Compound; Symmetry; System; lab value; Functional; Result
monoclinic ordered Mn2Ga0.5Al0.5B2; C2/m; -; -; DFT-PBE; "unit-cell parameter a 5.790 Å; lattice parameter b 5.673 Å; c lattice constant 5.762 Å; ρ 6.522 g/cc; mean NN distance 2.006 Å; ∠(a, c) of the conventional cell 104.6 °"
monoclinic C2 Mn5; C2/c; -3% biaxial strain in the (001) plane; "C2 Mn5 (C2/c): a = 11.672, b = 4.586, c = 5.097 Å (298 K, neutron powder diffraction, on the paper's own axes); unstrained C2 Mn5 (C2/c): density 7.36 g/cm³ (X-ray)"; DFT-PBEsol; "unit-cell parameter a 11.10 Å; lattice parameter b 4.304 Å; c lattice constant 5.033 Å; ρ 8.320 g/cc; mean NN distance 1.949 Å; minimum distance from C to its nearest neighbors 1.937 Å"
orthorhombic O3 Pb1 Pd2; Cmmm; -; -; DFT-r2SCAN; "unit-cell parameter a 4.058 Å; lattice parameter b 12.40 Å; c lattice constant 3.522 Å; ρ 8.769 g/cc; mean NN distance 2.136 Å; minimum distance from Pb to its nearest neighbors 2.687 Å"
monoclinic ordered In0.5Al0.5N; Cm; +1.5% uniaxial strain along [100]; -; DFT (LDA); "unit-cell parameter a 12.20 Å; lattice parameter b 3.266 Å; c lattice constant 5.718 Å; ρ 5.624 g/cc; mean NN distance 1.947 Å; minimum distance from In to its nearest neighbors 2.082 Å"
orthorhombic ordered In0.5Ga0.25Al0.25Sb; Pmm2; +3% uniaxial strain along [010]; -; DFT-r2SCAN; "unit-cell parameter a 4.489 Å; lattice parameter b 9.253 Å; c lattice constant 6.267 Å; ρ 5.188 g/cc; mean NN distance 2.729 Å; minimum distance from Al to its nearest neighbors 2.694 Å"
monoclinic InNbO4; -; -; a = 4.843, b = 5.771, c = 5.149 Å (powder X-ray diffraction at ambient conditions, on the paper's own axes); DFT-PBEsol; "unit-cell parameter a 4.851 Å; lattice parameter b 5.797 Å; c lattice constant 5.145 Å; ρ 6.238 g/cc; mean NN distance 1.954 Å; ∠(a, c) of the conventional cell 91.01 °"
rhombohedral ordered Sc0.6In0.4N; R-3m; -1.2% biaxial strain in the (0001) plane; -; DFT-PBEsol; "unit-cell parameter a 3.195 Å; c lattice constant 39.17 Å; ρ 6.252 g/cc; mean NN distance 2.242 Å; minimum distance from N to its nearest neighbors 2.222 Å; largest N–ligand distance in the first coordination shell 2.302 Å"
orthorhombic ordered In0.75Ga0.25Se; Cmmm; -1.5% uniaxial strain along [001]; -; DFT-r2SCAN; "unit-cell parameter a 8.256 Å; lattice parameter b 11.71 Å; c lattice constant 4.025 Å; ρ 6.234 g/cc; mean NN distance 2.868 Å; minimum distance from Ga to its nearest neighbors 2.938 Å"
Ni6AuCu2Sn3; P-3m1; -; -; DFT-PBEsol; "unit-cell parameter a 4.211 Å; c lattice constant 10.40 Å; ρ 10.73 g/cc; mean NN distance 2.540 Å; minimum distance from Sn to its nearest neighbors 2.526 Å; largest Sn–ligand distance in the first coordination shell 3.021 Å"
Pb2ZrTiO6; P4/mmm; at 6 GPa; -; DFT-PBE; "unit-cell parameter a 4.053 Å; c lattice constant 8.024 Å; ρ 8.181 g/cc; mean NN distance 2.141 Å; minimum distance from Pb to its nearest neighbors 2.778 Å; largest Pb–ligand distance in the first coordination shell 2.927 Å"
PbRuO4; P-421m; -; -; DFT-PBEsol; "unit-cell parameter a 4.727 Å; c lattice constant 6.646 Å; ρ 8.324 g/cc; mean NN distance 1.968 Å; minimum distance from Ru to its nearest neighbors 1.928 Å; largest Ru–ligand distance in the first coordination shell 1.987 Å"
hexagonal Nb1 Se2 Sn1 Te2; P-6m2; at 3 GPa; -; PBE+D3(BJ); "unit-cell parameter a 3.661 Å; c lattice constant 12.21 Å; ρ 7.319 g/cc; mean NN distance 2.759 Å"